Task: estimate the hybrid DFT (HSE06) result for IrInS₄ (iridium indium sulfide) in P2/m.
Answer: computed smallest direct gap 1.800 eV

Q: What does HSE06+D3(BJ) give for C₅H₆O₂ in P2₁/c (remark: doubtful: the cell isn't fully relaxed)?
A: The computed smallest direct gap is 4.137 eV.

Q: What does TASK give for AlGaPAs in Pmm2 (+1.5% biaxial strain in the (100) plane)?
A: The computed smallest direct gap is 2.277 eV.

Q: What does GW (G0W0 from HSE06) give for CuAl3In2Se8 in P-4?
A: The computed smallest direct gap is 1.933 eV and the median energy of the optical transitions is 6.577 eV.

Experimentally, ZnS (β, F-43m) has a band gap of 3.54 eV (300 K).
Q: What does DFT-LDA give for 9R-ZnS?
A: The computed smallest direct gap is 2.103 eV.

Task: estimate the hybrid DFT (HSE06) result for ZnGa₂SnN₄ (zinc gallium tin nitride) in Pm.
Answer: computed smallest direct gap 1.540 eV and hole mass (harmonic mean over directions) 0.486 m_e

Task: estimate the HSE06+D3(BJ) result for PAt3 in R-3 (+1.5% biaxial strain in the (0001) plane).
Answer: computed smallest direct gap 2.161 eV

Q: What does TM give for C₂₂H₁₂N₂O₂S in P1̄ (at 2 GPa)?
A: The computed smallest direct gap is 0.793 eV.

Task: estimate the hybrid DFT (HSE06) result for BaNiF₆ (barium nickel fluoride) in R3̄m.
Answer: computed smallest direct gap 3.817 eV

Q: What does DFT (PBEsol) give for CaLa2O4 in Fd-3m (on the lattice of CaY2O4)?
A: The computed smallest direct gap is 3.610 eV.

Task: estimate the evGW0@r2SCAN result for 2H delafossite CuYO₂ (+1.2% biaxial strain in the (10-10) plane).
Answer: computed smallest direct gap 3.990 eV

As measured, unstrained CdGeAs2 (I-42d) has a band gap of 0.57 eV.
Task: estimate the hybrid DFT (HSE06) result for chalcopyrite CdGeAs₂ (+1.5% biaxial strain in the (110) plane, other dimensions held).
Answer: computed smallest direct gap 0.361 eV

Task: estimate the hybrid DFT (HSE06) result for ScAlGe₂O₇ in C2.
Answer: computed smallest direct gap 5.941 eV and hole mass (harmonic mean over directions) 3.359 m_e

Q: What does WC give for tetragonal perovskite NbKO₃ (+2% biaxial strain in the (110) plane, other dimensions held)?
A: The computed smallest direct gap is 2.332 eV.

Experiment gives unstrained As2O3 (monoclinic, P21/c) a band gap of 4.0 eV.
Q: What does HSE06+D3 give for As2O3 in R3m (-3% uniaxial strain along [1-100], other dimensions held)?
A: The computed smallest direct gap is 4.938 eV, the hole mass (harmonic mean over directions) is 1.119 m_e, the energy relative to the unstrained cell is 9.328 meV/atom and the uniaxial stress, positive in tension is -5.165 GPa.

Q: What does LDA+SOC give for SiGe₄C₃ in I4̄2m (+4.5% biaxial strain in the (100) plane)?
A: The computed smallest direct gap is 0.152 eV.

Task: estimate the GLLB-SC result for Na₂InBiI₆ (sodium indium bismuth iodide) in R3 (-1% biaxial strain in the (0001) plane).
Answer: computed smallest direct gap 2.711 eV

Task: estimate the DFT (r2SCAN) result for SrLiBi intermetallic in P6̄m2.
Answer: computed smallest direct gap 0.920 eV

Q: What does hybrid DFT (HSE06) give for Sr₂NiPdSe₄ (strontium nickel palladium selenide) in C2/m?
A: The computed smallest direct gap is 1.399 eV.

Q: What does rev-vdW-DF2 give for SeO₂Cl₂ in Fdd2 (at 2 GPa)?
A: The computed smallest direct gap is 1.984 eV.

As measured, SnO2 (P42/mnm) has a band gap of 3.7 eV (n-type).
Q: What does GW (G0W0 from r2SCAN) give for SnO₂ (tin oxide) in I4/m (+2.25% shear strain between [100] and [001])?
A: The computed smallest direct gap is 4.000 eV.

Q: What does hybrid DFT (HSE06) give for MgHfTiO₅ (magnesium hafnium titanium oxide) in Cmc2₁ (+0.8% biaxial strain in the (001) plane)?
A: The computed smallest direct gap is 4.976 eV.

Task: estimate the HSE03 result for SnMg₄SiO₈ in P3m1 (-2% uniaxial strain along [1-100]).
Answer: computed smallest direct gap 4.525 eV

Q: What does hybrid DFT (HSE06) give for MgSn₂Zn₃O₆ (magnesium tin zinc oxide) in P4mm?
A: The computed smallest direct gap is 2.358 eV.

Task: estimate the r2SCAN+D3(BJ) result for α-Bi₂SeO₅ in Aem2 (+4.5% biaxial strain in the (010) plane, other dimensions held).
Answer: computed smallest direct gap 3.529 eV

Q: What does PBE0 give for Zn₈S₅Se₂Te in P3m1?
A: The computed smallest direct gap is 1.859 eV and the median energy of the optical transitions is 7.462 eV.

Task: estimate the DFT-LDA result for CuSc₂AlO₅ (copper scandium aluminum oxide) in P3m1 (on the lattice of CuGa2AlO5).
Answer: computed smallest direct gap 0.299 eV

Task: estimate the AM05 result for Ba₅SnS₆ (barium tin sulfide) in C2/m.
Answer: computed smallest direct gap 2.304 eV

Task: estimate the hybrid DFT (HSE06) result for BaCa₃O₄ (barium calcium oxide) in Cmmm (at 6 GPa).
Answer: computed smallest direct gap 4.256 eV

Task: estimate the r2SCAN0 result for PbHg₂S₃ (lead mercury sulfide) in Cc (on the lattice of CdHg2S3).
Answer: computed smallest direct gap 3.136 eV and median energy of the optical transitions 5.905 eV

Q: What does HSE06+D3 give for LiH₃O₂ in C2/m (+1.5% biaxial strain in the (001) plane)?
A: The computed smallest direct gap is 6.992 eV, the energy relative to the unstrained cell is 0.355 meV/atom and the mean in-plane stress, positive in tension is 0.922 GPa.

Task: estimate the ωB97X result for TiRuAl₂ intermetallic in F4̄3m (+2.25% biaxial strain in the (111) plane, other dimensions held).
Answer: computed smallest direct gap 4.395 eV